DFT results

Si2Ta (No. 151), Sn_Ta, on 1 of 9 sublattice sites; GGA-PBEsol; density of electronic states g(E) within roughly 0.4 eV on either side of the Fermi level 0.321 states/eV per atom
ordered Sc2Te0.5Se2.5 (No. 5); SevenNet-l3i5+D3(BJ) (machine-learned potential); average volume per atom 24.5 A^3/atom
ordered Hf0.5Ti0.5SiO4 (001) surface (No. 71), 9.6 Å slab; GGA-PBEsol; theoretical direct band gap 0.761 eV
Ba3Sb3Y (No. 15), Rb_Ba (4-fold site), on 1 of 12 sublattice sites; MS0 (remark: doubtful: it includes the strain energy of another functional's geometry); ΔE_sub 1.80 eV
CSZr2 MAX phase; vdW-DF-C09 (remark: doubtful: the average over energy may be far from the value at the Fermi level itself, and can even change the other way); density of electronic states g(E) within roughly 0.4 eV on either side of the Fermi level 0.236 states/eV per atom
WC-type NNb (No. 187); PBEsol+DMFT; theoretical VBM–CBM gap 0.00 eV [expt.: NNb (Fm-3m): band gap 0 eV (a metal, no gap)]
MgTe3Zn2 (No. 9), I_Te (site 3 of 3), on 1 of 18 sublattice sites; r²SCAN; unit cell dimension a 7.674 Å; length of lattice vector b 13.26 Å; unit-cell parameter c 7.652 Å; doped-site bond distance d_avg, averaged over the 4 nearest neighbours 2.946 Å; relative variation of the volume per atom 1.577 %
CsCl-type AsNp (110) surface (No. 221), 14.6 Å slab; GGA-PBEsol; density of electronic states g(E) within roughly 0.2 eV on either side of the Fermi level 2.529 states/eV per atom; spin polarization around the Fermi energy 91.65 %; max. atomic spin moment ms 3.877 Bohr magnetons
Al6CoNi3W6 (No. 174); SevenNet-0 (machine-learned potential); max. Γ phonon freq. (computed cell) 345.1 cm^-1
Ti3Sb (I4/mcm), (100) surface, 10.4 Å film; r²SCAN; E_surf 1.47 J m⁻²
ZnGaAlO4 (Imma); GGA-PBEsol; heat of formation -2.31 eV per atom
Ba2PtZn2 (No. 12), Au_Pt, on 1 of 6 sublattice sites; N12 (remark: doubtful: it includes the strain energy of another functional's geometry); ΔE_sub 0.39 eV
hcp Ag (10-11) surface (No. 194), 4.4 Å slab; HSE; workfunction 4.41 eV [expt.: Ag (Fm-3m): work function 4.26 eV (pure bulk)]
PtSe3TeV (No. 6), 2D slab, 1 ML; HSE06+D3(BJ) (remark: doubtful); EA 5.00 eV
BaCaSb (100) surface (No. 129), 7.4 Å slab; GGA-PBEsol; workfunction 2.79 eV
In3S6Sc (No. 11); HSE; theoretical largest energy gap near the Fermi level 2.079 eV; theoretical gap between the highest occupied and lowest unoccupied levels 2.079 eV
AuCu (110) surface (No. 141), 12.0 Å slab; rev-vdW-DF2 (remark: doubtful: it includes the strain energy of another functional's geometry); E_surf 1.48 J m⁻²
MgScZr2 (110) surface (No. 25), 10.3 Å slab; DFT-LDA; workfunction 4.07 eV
AgFeY3, (010) slab, ~8 Å thick, indexed on the ordered crystal's axes, outermost Ag replaced by Cu; GGA-PBEsol; magnetic moment 0.03 μB per atom
Ru6TaTi5 (001) surface (No. 71), 13.0 Å slab; HISS (remark: doubtful: it includes the strain energy of another functional's geometry); E_surf 3.08 J m⁻²
Sc5Se4 (No. 87), P_Se, on 1 of 12 sublattice sites; BEEF-vdW (remark: doubtful: it includes the strain energy of another functional's geometry); ΔE_sub 0.11 eV
Co3CuTaTi (No. 160), neutral Va_Ti, 24-atom supercell, elemental reference states; r2SCAN+rVV10; energy of formation 1.68 eV
S4SnZr (No. 11); r2SCAN+D3(BJ); directional harmonic mean hole mass ⟨1/mh*⟩⁻¹ 0.997 mₑ
Hf2PtS4Se2 (No. 156), neutral Pt_Hf (next to 6 S), 36 atoms/cell; MN15; theoretical largest energy gap near the Fermi level 2.350 eV; theoretical gap between the highest occupied and lowest unoccupied levels 2.350 eV
KBH4 (P42/nmc), (001) surface, 16.3 Å film; PBEsol+D3(BJ); EA 0.68 eV
Hf2P4ScY (No. 10), As_P (next to 3 Hf, 1 Sc and 2 Y), on 1 of 16 sublattice sites; r²SCAN; ΔE_sub 0.42 eV
Ca2Cu4Ge3Pt (No. 21), Al_Ge (4-fold site), on 1 of 9 sublattice sites; r²SCAN; ΔE_sub -0.55 eV
CaIn2Te4 (No. 66); r²SCAN; unit cell dimension a 7.215 Å; length of lattice vector b 11.62 Å; unit-cell parameter c 11.65 Å
In3Zr (No. 139), neutral Va_Zr, 36-site supercell, μ_In at the In-rich limit; r²SCAN; energy of formation 0.39 eV
ordered In0.5Ga0.5Se (No. 25), Ge_Ga (site 2 of 2), on 1 of 8 sublattice sites; r2SCAN+D3(BJ); ΔE_sub 1.75 eV
Mg2Cd3S4Te (R3m); r2SCAN+rVV10; average volume per atom 26.0 A^3/atom
Cd2Pb2Se5Sn (11-20) surface (No. 166), 8.4 Å slab; SCAN; EA 3.76 eV